* LiNbO3-type ZnSnO<sub>3</sub>, [0001] axis strained uniaxially by +1.5%: SevenNet-l3i5 (machine-learned potential) energy relative to the unstrained cell 1.421 meV/atom, uniaxial stress, positive in tension 2.603 GPa
* Al<sub>2</sub>NP (Pmc2<sub>1</sub>), under uniaxial strain of -4.5% in the [010] direction, other dimensions fixed: WC energy relative to the unstrained cell 19.56 meV/atom, uniaxial stress, positive in tension -9.457 GPa
* Mg<sub>2</sub>GeS<sub>4</sub> (I-42m): vdW-DF-cx (remark: doubtful: it includes the strain energy of another functional's geometry) formation energy -1.05 eV per atom
* RhCu<sub>2</sub>Al (I4/mmm): LDA density of states within about 0.2 eV of the Fermi level 0.468 states/eV per atom, mean Fermi velocity 5.845 10⁵ m/s
* Sn<sub>3</sub>Si<sub>5</sub>GeC<sub>3</sub> (Cm), +3% biaxial strain parallel to (001), zero out-of-plane strain: r2SCAN+D3(BJ)-ATM energy relative to the unstrained cell 25.49 meV/atom, mean in-plane stress, positive in tension 7.012 GPa
* NaInH<sub>4</sub> (Cmcm): PET-MAD-S 1.6+D3(BJ) (machine-learned potential) volume 14.8 Å³ per atom
* Cr<sub>7</sub>Ge (Pm-3): PET-OMat-S (machine-learned potential) formation energy 0.01 eV per atom
* BeHgS<sub>2</sub> (Cm): DD-RSH-CAM theoretical smallest direct gap 2.533 eV
* wurtzite HgTe (P6<sub>3</sub>mc): r2SCAN0 (remark: doubtful: the k-mesh, or the interpolation on it, may be too coarse) theoretical band gap 0.85 eV [measured: HgTe (F-43m): band gap 0 eV (a semimetal, at an unstated temperature)]
* PtCdAg<sub>2</sub> (P4mm): GGA-PBEsol (remark: doubtful) resistivity at 300 K 3.6 μΩ cm
* La<sub>4</sub>Rh<sub>4</sub>PbSi<sub>3</sub> (I4mm): HSE06 formation energy -0.99 eV per atom
* AlScGe<sub>2</sub>O<sub>7</sub> (C2): GGA-PBEsol bulk modulus 153 GPa